CdPSbSn (space group R3m, rhombohedral) / PBE+D3(BJ) / mean atomic volume: 30 Å³ per atom
Ru-Rh compound RuRh (space group P2/m, monoclinic) / PBE / mean atomic volume: 14 Å³ per atom
lutetium vanadium manganese oxide (LuVMn6O12) (space group C2/m, monoclinic) / PBE+U / mean atomic volume: 11 Å³ per atom
PtS2 (space group P-3m1) / LDA / mean atomic volume: 16 Å³ per atom; vs experimental value: volume 18.26 Å³/atom (diffraction)
KBiPb2O6 (space group I-42m) / r²SCAN+rVV10 / mean atomic volume: 15 Å³ per atom
vanadium tin silicide (V10Sn3Si3) (space group P-62m, hexagonal), ε_biax = -2.4% in the (10-10) plane / PET-OMAD-S (machine-learned potential) / mean atomic volume: 14 Å³ per atom
Be-Zr compound Be5Zr (space group P6/mmm, hexagonal) / PBE / mean atomic volume: 10 Å³ per atom
Pb6SeTe5 (space group P-3m1, trigonal), -2% strain applied along the [11-20] axis / SevenNet-l3i5 (machine-learned potential) / mean atomic volume: 34 Å³ per atom
spinel Hf3N4 / PET-OMat-S (machine-learned potential) / mean atomic volume: 13 Å³ per atom; vs experimental value: Hf3N4 (I-43d): volume 10.75 Å³/atom (diffraction)
pyrochlore Y2Hf2O7 (space group Fd-3m), +0.5% uniaxial strain along [110] / PET-OMat-S (machine-learned potential) / mean atomic volume: 13 Å³ per atom
3C-GaP, 3 GPa / GFN1-xTB (tight binding) / mean atomic volume: 22 Å³ per atom; vs experimental value: GaP (F-43m) at ambient pressure: volume 20.24 Å³/atom (diffraction)
Ru-Cu-Al compound RuCu2Al (space group Fm-3m, cubic) / PBEsol / mean atomic volume: 13 Å³ per atom
Ca3PbSe (space group Pm-3m), at 1 GPa / PET-OMAD-S (machine-learned potential) / mean atomic volume: 31 Å³ per atom
tungsten molybdenum oxide (WMo3O12) (space group Pm, monoclinic), -0.75% strain applied along the [100] axis / rVV10 / mean atomic volume: 13 Å³ per atom
L12 Pd3Sn (space group Pm-3m, cubic) / PBE / mean atomic volume: 16 Å³ per atom; vs experimental value: volume 15.61 Å³/atom (diffraction)
indium gallium phosphide (InGaP2) (space group P3m1, trigonal) / r²SCAN+rVV10 / mean atomic volume: 23 Å³ per atom
fcc Pt / LDA / mean atomic volume: 15 Å³ per atom; vs experimental value: volume 15.09 Å³/atom (diffraction)
tantalum niobium molybdenum phosphide (Ta2NbMoP4) (space group Pmm2, orthorhombic) / PBEsol / mean atomic volume: 15 Å³ per atom
TaNb (space group Cmmm) / PBE / mean atomic volume: 18 Å³ per atom
Heusler MnNi2Sn (space group Fm-3m, cubic) / PBE / mean atomic volume: 14 Å³ per atom; vs experimental value: volume 13.85 Å³/atom (diffraction)
Cd4SSeTe2 (space group Pm, monoclinic), 0.5 GPa / MACE-MPA-0 (machine-learned potential) / mean atomic volume: 32 Å³ per atom
Co-Pd-Ni compound CoPd2Ni3 (space group Amm2, orthorhombic), ε_biax = -2.4% in the (001) plane / PET-OMat-S (machine-learned potential) / mean atomic volume: 12 Å³ per atom
C4GePb5 (space group R3m, rhombohedral), 1.5 GPa / LDA / mean atomic volume: 20 Å³ per atom
copper tin oxide (CuSnO3) (space group R-3, rhombohedral) / MACE-MPA-0 (machine-learned potential) (remark: not the ground state) / mean atomic volume: 12 Å³ per atom
barium chromium sulfide (BaCrS2) (space group P4/nmm, tetragonal) / PET-OMat-S (machine-learned potential) / mean atomic volume: 25 Å³ per atom
potassium lanthanum tin oxide (KLaSn2O6) (space group P4/mmm, tetragonal) / MACE-MPA-0 (machine-learned potential) / mean atomic volume: 14 Å³ per atom
hafnium zirconium sulfide (HfZr3S8) (space group P-42m, tetragonal) / PBE / mean atomic volume: 21 Å³ per atom
niobium oxide (Nb2O5) (space group P2/m, monoclinic) / PBE / mean atomic volume: 14 Å³ per atom; vs experimental value: Nb2O5 (C2/c): volume 11.91 Å³/atom (diffraction)
Ge3N4 (space group I-43d, cubic) / LDA / mean atomic volume: 11 Å³ per atom
Ag-Zn compound AgZn3 (space group P-6m2, hexagonal), ε_biax = +2.4% in the (0001) plane / optB88-vdW / mean atomic volume: 16 Å³ per atom
Ta2O5 (space group Pbam), -1.2% biaxial strain in the (010) plane / LDA / mean atomic volume: 16 Å³ per atom; vs experimental value: unstrained Ta2O5 (Pmmm): volume 12.73 Å³/atom (diffraction)
GaIn2S2Se2 (space group P3m1, trigonal), 8 GPa / r²SCAN+D3(BJ) / mean atomic volume: 22 Å³ per atom